Simulation summary

Within BEEF-vdW, Hf₃NbC₂N₂ (space group Pmm2) is found to have an atomic volume of 11.9 Å³ per atom.
Within AM05, AuCuZn₂ (space group Pmmn) is found to have a density of states within about 0.4 eV of the Fermi energy of 0.268 states/eV per atom.
Within PBEsol, zinc-blende magnesium telluride (+2.4% uniaxial strain along [001], other dimensions held) is found to have a calculated bandgap energy of 2.22 eV. When unstrained MgTe (F-43m) is measured, the band gap is 3.6 eV.
Within r2SCAN, NbRhIr₂ (space group P4/mmm) (remark: doubtful: it includes the strain energy of another functional's geometry) is found to have a formation energy of -0.61 eV/atom.